DFT results

calcium metagermanate perovskite [Pnma] was studied in r²SCANh, where its volume equals 10.2 Å³/atom. Measurements on CaGeO3 (Pnma) find a volume of 10.32 Å³/atom (diffraction).